Computed values

Measurements on Cr3Ir (Pm-3n) find a Debye temperature of 449 K (A15).
Task: estimate the r²SCAN result for Cr3Ir (#223).
Answer: longitudinal sound speed 5.32 km/s, transverse sound velocity 3.11 km/s and Debye temp. 434 K

Measurements on AuIn2 (Fm-3m) find a formation enthalpy of -18 kcal/mol (298.15 K).
Q: What does AM05 give for AuIn2 (Fm-3m)?
A: The E_form is -0.24 eV per atom.

Task: estimate the HSE06 result for Pr3Ga3Ge2O10S3 (#190) (on the r2SCAN structure) (remark: 4f levels left out).
Answer: computed band gap 4.55 eV

Q: What does HSEsol give for CaTe2O5 (#14)?
A: The computed band gap is 4.66 eV.

In experiments on BiSCl (Pnma), the band gap is 1.89 eV (experimental value quoted from Springer Materials).
Task: estimate the G0W0 and the Bethe-Salpeter equation, for the lowest exciton, which may be dark or indirect result for demicheleite-(Cl) (BiSCl) (on the r2SCAN+rVV10 structure) (remark: estimated for the indirect exciton, with the direct one at 2.71 eV).
Answer: computed E_g^opt 2.63 eV

Q: What does PBEsol give for NaAsS2 (#14)?
A: The E_form is -0.60 eV per atom.

In experiments on BaO (Fm-3m), the C44 is 35.5 GPa (single crystal, 293 K, ultrasonic).
Q: What does PBE+D3 give for NaCl-type BaO?
A: The elastic modulus C33 is 128 GPa, the elastic modulus C44 is 34.5 GPa and the elastic modulus C66 is 34.5 GPa.

Task: estimate the HSE06+D3 result for Rb4Ge(P2S6)2 (C2/c).
Answer: lattice constant a 11.981 Å, b-axis lattice constant 7.879 Å, c 23.258 Å and β 100.00 °

When LiTaO3 (R3c) is measured, the volume is 10.57 Å³/atom (293 K, diffraction).
Q: What does r2SCAN+rVV10 give for ferroelectric LiTaO3 (R3c)?
A: The cell volume per atom is 10.4 Å^3/atom.

Experiment gives CoP2 (P21/c) a = 5.55, b = 5.54, c = 5.61 Å (powder, on the paper's own axes).
Task: estimate the OFR2 result for CoP2 (P21/c).
Answer: lattice constant a 5.513 Å, b-axis lattice constant 5.515 Å, c 5.583 Å and β 114.29 °

In experiments on Fe2CoGa (L2_1, Fm-3m), the saturation moment per atom is 1.27 μB.
Task: estimate the B3LYP result for inverse Heusler Fe2CoGa.
Answer: net spin moment 1.78 μ_B/atom

Experiment gives Cs2Sb (Pnma) a = 15.985, b = 6.319, c = 10.995 Å (diffraction, on the paper's own axes).
Q: What does r2SCAN+rVV10 give for Cs2Sb (Pnma)?
A: The lattice constant a is 16.051 Å, the b-axis lattice constant is 6.346 Å and the c is 11.129 Å.

Q: What does r2SCAN+rVV10 give for LiClO4 (#62)?
A: The atomisation energy per atom is 3.09 eV per atom.

Experimentally, GdAs (Fm-3m) has a volume of 25.08 Å³/atom (diffraction).
Task: estimate the r2SCAN+D3 result for GdAs (Fm-3m).
Answer: cell volume per atom 25.1 Å^3/atom

Task: estimate the optB86b-vdW result for Pd2HfGa (Fm-3m).
Answer: cell volume per atom 16.2 Å^3/atom

Q: What does PBE0 give for rhombohedral KIO3 (#160)?
A: The optical permittivity ε_opt is 3.02.

In experiments on Yb (phase not stated), the Debye temperature is 118.1 K (0.4 to 4 K, calorimetric, low-temperature calorimetry).
Task: estimate the HSEsol result for Yb (#225).
Answer: Debye temp. 114 K

Task: estimate the optB86b-vdW result for CeRhAs (#62).
Answer: elastic modulus C33 214 GPa, elastic modulus C44 34.2 GPa and elastic modulus C66 41.9 GPa

As measured, NbSi2 (P6222) has a = 4.795 Å (hexagonal).
Task: estimate the r2SCANh result for C40 NbSi2 (P6222).
Answer: lattice constant a 4.779 Å and c 6.571 Å

Q: What does revPBE give for Pb3BiV3O12 (#9)?
A: The E_form is -1.86 eV per atom.

Q: What does rev-vdW-DF2 give for BaCuSeF (#129)?
A: The cell volume per atom is 20.3 Å^3/atom.

Q: What does revPBE+D3 give for Ca2Fe2O5 (Pnma)?
A: The computed band gap is 0.33 eV.

Experimentally, RbF (Fm-3m) has a band gap of 10.4 eV.
Task: estimate the QSGW result for rock-salt RbF (#225) (on the r2SCAN structure).
Answer: computed min. direct gap 12.31 eV

Measurements on BeTe (F-43m) find a C11 of 89 GPa (film, Raman frequencies of folded acoustic phonons).
Q: What does optB86b-vdW give for BeTe (#216)?
A: The isotropic shear modulus is 40.2 GPa, the orientation-averaged Young's modulus is 98.0 GPa, the polycrystalline Poisson's ratio ν is 0.218, the elastic modulus C11 is 97.0 GPa, the elastic modulus C12 is 38.5 GPa and the elastic modulus C13 is 38.5 GPa.

Experimentally, Os2Si3 (Pbcn) has a band gap of 2.3 eV (Ru2Si3 type, orthorhombic, 300 K, direct).
Task: estimate the r²SCAN result for Os2Si3 (#60).
Answer: computed band gap 0.96 eV

Experiment gives Tl (P63/mmc) a volume of 28.04 Å³/atom (5 K, diffraction).
Q: What does revPBE give for hcp Tl?
A: The cell volume per atom is 33.0 Å^3/atom.

When CoCO3 (R-3c) is measured, a = 4.66, c = 14.979 Å (calcite structure, powder, 300 K, energy-dispersive XRD).
Q: What does r2SCAN+rVV10 give for calcite-type CoCO3?
A: The lattice constant a is 4.644 Å and the c is 14.675 Å.

Measurements on GeS2 (Fdd2) find a = 11.66, b = 22.34, c = 6.86 Å (diffraction, on the paper's own axes).
Task: estimate the r2SCAN0 result for orthorhombic GeS2 (Fdd2).
Answer: lattice constant a 11.090 Å, b-axis lattice constant 22.596 Å and c 7.959 Å

When ZrSi (Pnma) is measured, the formation enthalpy is -37 kcal/mol, or -0.802 eV/atom (FeB type, 298 K).
Q: What does PBE0 give for α-ZrSi?
A: The E_form is -1.04 eV per atom.

Task: estimate the PBEsol result for Cu3CdTi4O12 (Im-3).
Answer: ε(0) 181.0

Measurements on HgGa2Se4 (I-4) find a smallest direct gap of 1.95 eV (thiogallate, 300 K, optical).
Task: estimate the LC-ωPBE result for defect chalcopyrite HgGa2Se4 (on the r2SCAN+rVV10 structure).
Answer: computed min. direct gap 6.30 eV

Task: estimate the an optimally tuned hybrid result for KSi2P3 (#15) (on the r2SCAN structure).
Answer: computed band gap 1.96 eV